DFT results

- tetragonal LaYAu2Bi4 (P4mm, no. 99): PET-OMat-S (machine-learned potential) elastic stiffness coefficient c44 20.29 GPa
- rhombohedral CoAlNi2 (R3m, no. 160): PET-OMat-S (machine-learned potential) elastic stiffness coefficient c44 73.50 GPa, Poisson's ratio (Voigt–Reuss–Hill average) 0.297, polycrystalline longitudinal elastic wave velocity vl 6.013 km/s, vt (polycrystal) 3.229 km/s, Debye temperature from elastic constants 475.0 K
- rhombohedral SnZnTe2 (R-3m, no. 166): PET-OMat-S (machine-learned potential) elastic stiffness coefficient c44 15.36 GPa, Poisson's ratio (Voigt–Reuss–Hill average) 0.347, polycrystalline longitudinal elastic wave velocity vl 3.143 km/s, vt (polycrystal) 1.522 km/s, Debye temperature from elastic constants 167.6 K
- fcc iridium: GGA-PBE elastic stiffness coefficient c44 256.3 GPa, Poisson's ratio (Voigt–Reuss–Hill average) 0.239, polycrystalline longitudinal elastic wave velocity vl 5.402 km/s, vt (polycrystal) 3.163 km/s, Debye temperature from elastic constants 428.2 K [lab value: C44 256 GPa (single crystal, 300 K), Poisson's ratio 0.26 (fcc, 293 K), longitudinal speed of sound 5380 m/s (fcc, 293 K), transverse speed of sound 3050 m/s (fcc), Debye temperature 430 K (moderate-temperature value)]
- cubic hafnium(III) nitride (Fm-3m, no. 225), on the lattice of InN: PW91 elastic stiffness coefficient c44 96.69 GPa, Poisson's ratio (Voigt–Reuss–Hill average) 0.228, polycrystalline longitudinal elastic wave velocity vl 5.006 km/s, vt (polycrystal) 2.971 km/s, Debye temperature from elastic constants 416.0 K [lab value: unstrained HfN (Fm-3m): C44 150 GPa (295 K, neutron scattering); unstrained HfN (NaCl type, Fm-3m): Debye temperature 291 K (298 K, diffraction, X-ray Debye-Waller factors); unstrained HfN (cubic, Fm-3m): Poisson's ratio 0.25]
- B1 tantalum(IV) carbide: SCAN elastic stiffness coefficient c44 188.3 GPa, Poisson's ratio (Voigt–Reuss–Hill average) 0.229, polycrystalline longitudinal elastic wave velocity vl 6.715 km/s, vt (polycrystal) 3.981 km/s, Debye temperature from elastic constants 590.5 K [lab value: C44 190 GPa (B1, single crystal, neutron data), Poisson's ratio 0.24 (face centered cubic), Debye temperature 489 K (calorimetric, computed per mole of metal atoms only, low-temperature specific heat)]
- tetragonal CrFe2Co2Ni7 (P-4m2, no. 115): MEAM (force field) elastic stiffness coefficient c44 99.26 GPa, Poisson's ratio (Voigt–Reuss–Hill average) 0.311, polycrystalline longitudinal elastic wave velocity vl 5.920 km/s, vt (polycrystal) 3.103 km/s, Debye temperature from elastic constants 461.6 K
- InAl3Sb4 (P-4m2), on the lattice of GaAl3Sb4: PET-MAD-S 1.6 (machine-learned potential) elastic stiffness coefficient c44 32.07 GPa
- B2 LaIn: DFT-LDA elastic stiffness coefficient c44 41.45 GPa, Poisson's ratio (Voigt–Reuss–Hill average) 0.337
- trigonal Pb2Si6CGe7 (P3m1, no. 156): PET-OMat-S (machine-learned potential) elastic stiffness coefficient c44 21.45 GPa
- Mo3Ni3Ge2Si (P-6): PET-OMat-S (machine-learned potential) elastic stiffness coefficient c44 119.1 GPa
- trigonal ordered Ga0.5Al0.5As (P3m1, no. 156): PET-OMAD-S (machine-learned potential) elastic stiffness coefficient c44 29.49 GPa
- trigonal C7Si (P3m1, no. 156): PET-OMAD-S (machine-learned potential) elastic stiffness coefficient c44 293.1 GPa, Poisson's ratio (Voigt–Reuss–Hill average) 0.129, Vickers hardness (empirical model) 49.23 GPa, polycrystalline longitudinal elastic wave velocity vl 14.89 km/s, vt (polycrystal) 9.716 km/s, Debye temperature from elastic constants 1678 K
- tetragonal NaMgP (P4/nmm, no. 129): PET-MAD-S 1.6 (machine-learned potential) elastic stiffness coefficient c44 41.63 GPa, Poisson's ratio (Voigt–Reuss–Hill average) 0.157, polycrystalline longitudinal elastic wave velocity vl 6.702 km/s, vt (polycrystal) 4.275 km/s, Debye temperature from elastic constants 505.2 K
- rhombohedral RuCo2Ni2Si10 (R3m, no. 160): PET-OMat-S (machine-learned potential) elastic stiffness coefficient c44 48.88 GPa
- ScAlN2 (P3m1): SevenNet-0 (machine-learned potential) elastic stiffness coefficient c44 55.59 GPa
- MgCdSn2O6 (R3): MACE-MPA-0 (machine-learned potential) elastic stiffness coefficient c44 42.42 GPa, Poisson's ratio (Voigt–Reuss–Hill average) 0.316, polycrystalline longitudinal elastic wave velocity vl 5.794 km/s, vt (polycrystal) 3.009 km/s, Debye temperature from elastic constants 431.8 K
- MgHfO3 (R3m): GGA-PBE elastic stiffness coefficient c44 -0.02 GPa
- WMoRu6 (P-6m2): PET-OMat-S (machine-learned potential) elastic stiffness coefficient c44 106.5 GPa
- LiBSiSe4 (I-4): SevenNet-l3i5 (machine-learned potential) elastic stiffness coefficient c44 23.94 GPa, Poisson's ratio (Voigt–Reuss–Hill average) 0.257, polycrystalline longitudinal elastic wave velocity vl 3.749 km/s, vt (polycrystal) 2.145 km/s, Debye temperature from elastic constants 250.9 K
- tetragonal SrAg2BiP (I4mm, no. 107): PET-OMat-S (machine-learned potential) elastic stiffness coefficient c44 16.99 GPa, Poisson's ratio (Voigt–Reuss–Hill average) 0.345, polycrystalline longitudinal elastic wave velocity vl 3.101 km/s, vt (polycrystal) 1.508 km/s, Debye temperature from elastic constants 173.1 K
- rhombohedral SrAl2SnO6 (R3, no. 146): MACE-MPA-0 (machine-learned potential) elastic stiffness coefficient c44 60.58 GPa, Poisson's ratio (Voigt–Reuss–Hill average) 0.278, polycrystalline longitudinal elastic wave velocity vl 6.994 km/s, vt (polycrystal) 3.881 km/s, Debye temperature from elastic constants 576.5 K
- tetragonal PbNdV2O5 (P4/mmm, no. 123): PET-OMat-S (machine-learned potential) elastic stiffness coefficient c44 26.97 GPa, Poisson's ratio (Voigt–Reuss–Hill average) 0.355, polycrystalline longitudinal elastic wave velocity vl 4.765 km/s, vt (polycrystal) 2.260 km/s, Debye temperature from elastic constants 316.9 K
- rhombohedral ZrSn3S8 (R-3m, no. 166): PET-OMat-S (machine-learned potential) elastic stiffness coefficient c44 18.90 GPa, Poisson's ratio (Voigt–Reuss–Hill average) 0.239, polycrystalline longitudinal elastic wave velocity vl 4.093 km/s, vt (polycrystal) 2.395 km/s, Debye temperature from elastic constants 272.8 K